Simulation summary

- BaTeO₄ (P2₁/c): HSE06 lattice constant a 5.962 Å, lattice constant b 5.054 Å, lattice constant c 14.67 Å [measured: a = 5.908, b = 5.019 Å (single crystal, 295 K, single-crystal X-ray diffraction, on the paper's own axes)]
- WMo₂Se₂Te₄ (P3m1), P incorporated on the Te sublattice (site 2 of 4), 1 in 28: r2SCAN+rVV10 lattice constant a 3.446 Å, lattice constant c 21.45 Å, mean distance from the doped site to its 3 nearest neighbours 2.372 Å, change in volume per atom -0.474 %
- Pd₆AgAl₂ (Fmmm): r2SCAN lattice constant a 4.182 Å, lattice constant b 10.21 Å, lattice constant c 12.49 Å, density 9.975 g/cm³, mean distance to the nearest neighbour 2.603 Å, mean distance from Al to its 12 nearest neighbours 2.730 Å
- PdAu₁₇In₉ (I4mm): r2SCAN lattice constant a 11.08 Å, lattice constant c 8.445 Å
- TaWSSe3 (Cm), P substituting for Se (site 1 of 6), 1 in 12: r2SCAN+D3(BJ) lattice constant a 26.19 Å, lattice constant b 3.347 Å, lattice constant c 5.776 Å, mean distance from the doped site to its 3 nearest neighbours 2.428 Å, change in volume per atom -0.331 %
- CuCNS (P63mc), O substituting for N, 1 in 8: r2SCAN lattice constant a 3.777 Å, lattice constant c 10.94 Å, mean distance from the doped site to its nearest neighbour 1.211 Å, change in volume per atom -0.251 %
- La₃RhZn₃Sn₂ (P-62m): r2SCAN lattice constant a 7.250 Å, lattice constant c 4.774 Å, density 7.284 g/cm³, mean distance to the nearest neighbour 2.774 Å, mean distance from Sn to its 9 nearest neighbours 3.178 Å
- Sr3CaO4 (Cmmm), Cd substituting for Ca, 1 in 4: HSE06 lattice constant a 7.159 Å, lattice constant b 10.12 Å, lattice constant c 3.582 Å, mean distance from the doped site to its 6 nearest neighbours 2.503 Å, change in volume per atom -0.487 %
- Sc₃S₄ (Cmmm), P incorporated on the S sublattice (4-fold site), 12.5% P: r2SCAN lattice constant a 7.464 Å, lattice constant b 10.25 Å, lattice constant c 3.707 Å, mean distance from the doped site to its 4 nearest neighbours 2.554 Å, change in volume per atom 1.253 %
- Hf₅S₂Se₆Te₂ (P3m1): r2SCAN+D3(BJ) lattice constant a 3.762 Å, lattice constant c 31.41 Å
- In4HgSeTe2 (P2/m), Sb substituting for Hg, 1 in 4: r2SCAN lattice constant a 7.319 Å, lattice constant b 4.314 Å, lattice constant c 7.592 Å, mean distance from the doped site to its 6 nearest neighbours 2.994 Å, change in volume per atom -0.089 %
- breyite (CaSiO₃), Hf incorporated on the Ca sublattice (site 2 of 3), 1 in 6: r2SCAN lattice constant a 6.728 Å, lattice constant b 6.784 Å, lattice constant c 9.484 Å, change in volume per atom 0.344 %